Simulation summary

We ran r2SCAN on EuCuGa2 [Cmcm] and found that its net spin moment is 1.76 μB per atom.
We ran r2SCAN+rVV10 on a N substitutional on O (5-fold site) in CsIO₃ (cesium iodate) [Pmn2₁] (sublattice concentration 1/18) (remark: doubtful) and found that its computed largest eigenvalue gap in the neighborhood of the Fermi level is 1.957 eV. When undoped CsIO3 (R3m) is measured, the band gap is 4.2 eV (powder).
We ran PBEsol on Mg₂Hg₂Pb₃GeAs₈ [C2] and found that its average volume per atom is 28.2 Å³ per atom.
When the (110) face of Ta₄WCr [P4/mmm] (6.7 Å slab) is calculated with PBEsol, the work function φ is 4.76 eV.
When Zr₈C₂SO [C2/m] is calculated with SevenNet-l3i5 (machine-learned potential), the bulk modulus B0 is 125 GPa.
When Tl5Br4I [C2/m] is calculated with AM05, the average volume per atom is 38.6 Å³ per atom.
We ran PBEsol on a Na substitutional on Ce in ceria (cerium dioxide) [Fm3̄m] (sublattice concentration 1/16) and found that its unit-cell edge length a is 5.403 Å, its avg. dopant–NN distance (8 neighbors) is 2.438 Å and its relative change in mean atomic volume is 0.255 %.
When a Li substitutional on Nb in NbIr₃ [Pm3̄m] (sublattice concentration 1/8) is calculated with LDA, the mean density of states in a window of roughly ±0.4 eV centred on EF is 0.589 states/eV per atom.
When a neutral Ag vacancy in PtPd2Ag3 [P-3m1] (36-atom cell) is calculated with r2SCAN-L, the mean density of states in a window of roughly ±0.4 eV centred on EF is 0.703 states/eV per atom.
When a neutral Zn vacancy in Sc₄Cu₂ZnAl [R3̄m] (32-atom supercell, referenced to the pure elements) is calculated with N12 (remark: doubtful: it includes the strain energy of another functional's geometry), the E_form is 1.36 eV.
We ran HSE06 on a neutral Ag vacancy (site 1 of 3) in Pt3Ag5 [P4/mmm] (32-atom cell) (remark: doubtful) and found that its mean density of states in a window of roughly ±0.4 eV centred on EF is 0.547 states/eV per atom.
When the (001) surface of Co2Pt2Cu3 [C2/m] (11.9 Å film) is calculated with PET-OMat-S (machine-learned potential), the surface energy is 2.02 J/m^2.
When the (112̄0) face of V₂CS [R3̄m] (4.6 Å slab) is calculated with r2SCAN, the surface energy is 2.01 J/m^2.
We ran MACE-MPA-0 (machine-learned potential) on a neutral O vacancy (6-fold site) in BaTa2O6 [P4/mmm] (36-atom cell, from the pure elements) and found that its E_form is 5.02 eV.
When a neutral Na vacancy in NaPoSe₂ [I4₁/amd] (32-atom supercell) is calculated with BEEF-vdW, the mean density of states in a window of roughly ±0.4 eV centred on EF is 0.212 states/eV per atom.
When a Bi substitutional on Y in CaY₂O₄ [Cmcm] (sublattice concentration 1/8) is calculated with SOGGA, the computed largest eigenvalue gap in the neighborhood of the Fermi level is 2.403 eV and the computed gap between the highest occupied and lowest unoccupied levels is 2.403 eV.